Ag3AlS4 (Pmm2) by PBEsol => theoretical band gap 0.00 eV
Br4I2K2Ti (C2/m) by DD-r²SCANH => theoretical smallest direct gap 3.280 eV, median energy of the optical transitions 8.372 eV
Li3CuI4 (Amm2) by PBEsol => formation energy -1.08 eV/atom
GeBr2 (germanium dibromide) (P63mc) by HSE06 => electron effective mass 0.37 m_e
Ba3CaSe2Te2 (Ima2) by r2SCAN => volume 37.5 Å³/atom
Cd6S5Se (R3m) by PET-OMAD-S (machine-learned potential) => shear modulus (Hill average) 16.18 GPa, Young's modulus (Hill average) 44.44 GPa, elastic constant C11 82.38 GPa, elastic constant C12 50.61 GPa, elastic constant C13 42.60 GPa, elastic constant C33 91.68 GPa
Rb5AuO2Se (P4/mmm) by MACE-MPA-0 (machine-learned potential) => formation energy -1.09 eV/atom
Li2TeF6 (P-31m), P-31m order with 33% unlike pairs by HSE06 (remark: doubtful: two programs disagree under PBEsol) => mean distance to the nearest neighbour 2.128 Å, lattice constant a 5.931 Å
C10H12O8 (P-1), 2 GPa by PET-OMAD-S+D3(BJ) (machine-learned potential) => volume 8.4 Å³/atom [experimental value: C10H12O8 (P-1) at ambient pressure: volume 9.93 Å³/atom (295 K, diffraction)]
Rb2TiBrCl5 (I4mm) by HSE06+BSE => binding energy of the lowest direct exciton 1.866 eV, energy of the lowest bright exciton 1.676 eV
CuGa2PtSr (P4/nmm) by HSE06 => volume 19.6 Å³/atom
NaHg (Cmcm), at 1 GPa by PBEsol => longest distance from Na to its first shell of neighbours 3.983 Å, change in volume -5.031 %